We ran PBEsol on the strontium chromium fluoride SrCrF6 (R-3m) and found that its single-crystal elastic constant C13 is 39.42 GPa, its single-crystal elastic constant C33 is 130.0 GPa, its single-crystal elastic constant C44 is 20.05 GPa, its maximum local spin moment is 1.698 μ_B, its ν (Hill average) is 0.356 and its longitudinal sound velocity vl (polycrystalline) is 4.650 km s⁻¹.

We ran r²SCAN on the rubidium cadmium tin telluride Rb2CdSnTe4 (I-42m) and found that its single-crystal elastic constant C13 is 8.00 GPa, its single-crystal elastic constant C33 is 47.91 GPa, its single-crystal elastic constant C44 is 8.94 GPa, its ν (Hill average) is 0.253, its longitudinal sound velocity vl (polycrystalline) is 2.479 km s⁻¹ and its transverse wave speed cT in a polycrystalline solid is 1.425 km s⁻¹.

We ran r²SCAN+D3(BJ) on Kr (P63/mmc) and found that its single-crystal elastic constant C13 is 1.35 GPa, its single-crystal elastic constant C33 is 6.75 GPa, its single-crystal elastic constant C44 is 1.64 GPa and its ν (Hill average) is 0.249.

When RuCeAsO (P4/nmm) is calculated with PBEsol, the single-crystal elastic constant C13 is 84.73 GPa, the single-crystal elastic constant C33 is 132.6 GPa, the single-crystal elastic constant C44 is 64.54 GPa, the maximum local spin moment is 0.508 μ_B, the ν (Hill average) is 0.267 and the longitudinal sound velocity vl (polycrystalline) is 4.963 km s⁻¹.

When MnGe (P6/mmm) is calculated with r²SCAN, the single-crystal elastic constant C13 is 47.01 GPa, the single-crystal elastic constant C33 is 240.6 GPa, the single-crystal elastic constant C44 is 68.19 GPa, the maximum local spin moment is 2.471 μ_B, the ν (Hill average) is 0.225 and the longitudinal sound velocity vl (polycrystalline) is 5.879 km s⁻¹. In the lab, MnGe (B20, P213) shows an ordered moment of 1.81 μB (for Mn, neutron powder diffraction).

We ran PBEsol on Ta2Li2SeS3 (P3m1) and found that its single-crystal elastic constant C13 is 41.63 GPa, its single-crystal elastic constant C33 is 130.6 GPa, its single-crystal elastic constant C44 is 51.46 GPa, its ν (Hill average) is 0.214, its longitudinal sound velocity vl (polycrystalline) is 4.850 km s⁻¹ and its transverse wave speed cT in a polycrystalline solid is 2.926 km s⁻¹.

When the aluminum iron nickel carbide AlFeNi2C (P4/mmm) is calculated with PBEsol, the single-crystal elastic constant C13 is 104.0 GPa, the single-crystal elastic constant C33 is 416.6 GPa, the single-crystal elastic constant C44 is 75.91 GPa, the maximum local spin moment is 0.709 μ_B, the ν (Hill average) is 0.306 and the longitudinal sound velocity vl (polycrystalline) is 7.103 km s⁻¹.

When the calcium scandium sulfide CaScS2 (R-3m) is calculated with HSE12s, the single-crystal elastic constant C13 is 53.59 GPa, the single-crystal elastic constant C33 is 147.8 GPa, the single-crystal elastic constant C44 is 71.96 GPa, the ν (Hill average) is 0.218, the longitudinal sound velocity vl (polycrystalline) is 7.186 km s⁻¹ and the transverse wave speed cT in a polycrystalline solid is 4.316 km s⁻¹.